DFT results

rutile TiO2 (space group P42/mnm) by DFT-PBEsol → atomic volume 10.4 Å3/atom; vs lab value: volume 10.39 Å³/atom (300 K, diffraction)
SrMgAu2Si2 (space group P-3m1) by TM → atomic volume 19.7 Å3/atom
ScB4N5 (space group I-4m2) by SG4 → atomic volume 7.1 Å3/atom
InKH₂F₄ (space group I422, tetragonal) by vdW-DF2 → atomic volume 15.2 Å3/atom
CuAgAu₂ (space group P4/mmm, tetragonal) by AM05 → atomic volume 15.4 Å3/atom
Li3Zn (space group I4/mmm) by DFT-r2SCAN → atomic volume 16.4 Å3/atom
NbZnF₆ (space group P312, trigonal), at 15 GPa by DFT (LDA) → atomic volume 10.3 Å3/atom
CrBa₂SbO₆ (space group Fm3̄m, cubic) by PET-OMat-S (machine-learned potential) → atomic volume 13.7 Å3/atom
SnPbSSe (space group R3m, rhombohedral), (0001) plane strained biaxially by +0.8% by DFT-HSE06 → atomic volume 27.1 Å3/atom
ScYSb₂ (space group R3̄m, rhombohedral) by PET-OMAD-S (machine-learned potential) → atomic volume 26.5 Å3/atom
AgI₃ (space group R3̄m, rhombohedral) by rSCAN → atomic volume 40.1 Å3/atom
ZrNb2Si2 (space group P4/mbm) by PET-OMAD-S (machine-learned potential) → atomic volume 16.4 Å3/atom
Sr₄Se₂BrCl₃ (space group Cm, monoclinic) by DFT-PBEsol → atomic volume 30.2 Å3/atom
Zn₃Hg₄CdTe₈ (space group R3m, rhombohedral) by Stillinger-Weber (force field) → atomic volume 31.6 Å3/atom
Ga₂ScZr₆P₃ (space group C2/m, monoclinic) by DFT-r2SCAN → atomic volume 20.4 Å3/atom
SnAgSb (space group F4̄3m, cubic) by DFT-HSE06 → atomic volume 26.3 Å3/atom
NbScGe (space group P4/nmm, tetragonal) by DFT-HSE06 → atomic volume 18.9 Å3/atom
SnSi₃ (space group Cm, monoclinic), (001) plane strained biaxially by -1.5% by DFT-HSE06 → atomic volume 22.8 Å3/atom
TiCr3 (space group Immm) by DFT (LDA) → atomic volume 11.8 Å3/atom
TiHfN₂O (space group I4mm, tetragonal) by DFT-r2SCAN → atomic volume 15.7 Å3/atom
Ga₂PtSr (space group R3̄m, rhombohedral) by BEEF-vdW → atomic volume 23.1 Å3/atom
β-hafnium molybdate (space group C2/c, monoclinic), (001) plane strained biaxially by +1% by DFT-r2SCAN → atomic volume 13.1 Å3/atom
Fe₂La (space group Fd3̄m, cubic) by rVV10+U → atomic volume 17.6 Å3/atom
AlSc₂YN₄ (space group R3̄m, rhombohedral), (101̄0) plane strained biaxially by -0.8% by r2SCAN+D3(BJ)-ATM → atomic volume 11.2 Å3/atom